DFT results

With PBEsol+D3, we obtain for CaGe (space group Cmcm, no. 63) (+3% (001) biaxial strain) a density of states within about 0.2 eV of the Fermi energy of 0.472 states/eV per atom, a total energy per atom referenced to zero strain of 13.59 meV per atom and an average in-plane normal stress (+ tensile, − compressive) of 3.031 GPa.
Calculations on ZnCu<sub>2</sub>GeSe<sub>2</sub>S<sub>2</sub> (space group C2, no. 5) with HSE03 yield a Cu<sub>2</sub>ZnGeSe<sub>4</sub>–Cu<sub>2</sub>ZnGeS<sub>4</sub> mixing energy (I-42m endmembers as reference) of 4.467 meV per atom.
Calculations on AlB2-type CaSi<sub>2</sub> (space group P6/mmm, no. 191) with TM yield a density of states within about 0.2 eV of the Fermi energy of 0.494 states/eV per atom and a ⟨v<sub>F</sub>⟩ of 6.932 10⁵ m/s.
Calculations on rock salt BaO (-1.2% (001) biaxial strain) with DFT (r2SCAN) (remark: without LO-TO splitting) yield a highest-frequency Γ mode without LO–TO splitting of 131 cm^-1. As measured, unstrained BaO (Fm-3m) has a highest zone-centre phonon of 146 cm⁻¹ (infrared TO mode).
With SevenNet-l3i5 (machine-learned potential), we obtain for Cs2NaZnF6 (space group Fm-3m) (remark: without LO-TO splitting) a highest-frequency Γ mode without LO–TO splitting of 335 cm^-1.
Calculations on CdZnMg<sub>2</sub>Se<sub>4</sub> (space group Cm, no. 8) (ε<sub>biax</sub> = +3% in the (010) plane, all other strains zero) with DFT (r2SCAN) yield a total energy per atom referenced to zero strain of 16.94 meV per atom and an average in-plane normal stress (+ tensile, − compressive) of 3.276 GPa.
With hybrid DFT (HSE06), we obtain for Mn<sub>2</sub>V (space group I4/mmm, no. 139) a softest optical mode frequency at q = 0 (negative if unstable) of 167.6 cm^-1.
With DFT (r2SCAN), we obtain for MoNbTa<sub>2</sub>C<sub>3</sub> (space group R3m, no. 160) a density of states within about 0.2 eV of the Fermi energy of 0.433 states/eV per atom.
With PET-OMAD-S (machine-learned potential), we obtain for cubic SrF2 (space group Fm-3m) (started as fluorite) a compression modulus of 74 GPa. Experiment gives it a bulk modulus of 70.6 GPa (260 K, from single-crystal elastic constants).
With DFT (r2SCAN), we obtain for HfCuO<sub>3</sub> (space group R3c, no. 161) a heat of formation of -2.42 eV/atom.
Calculations on CuAgO<sub>2</sub> (space group Pmmm, no. 47) with DFT-LDA yield a heat of formation of -0.58 eV/atom.
With WC, we obtain for Al<sub>2</sub>ZnSe<sub>2</sub>S<sub>2</sub> (space group P2, no. 3) (remark: doubtful: it includes the strain energy of another functional's geometry) a ZnAl<sub>2</sub>Se<sub>4</sub>–ZnAl<sub>2</sub>S<sub>4</sub> mixing energy (P-42m endmembers as reference) of 5.268 meV per atom.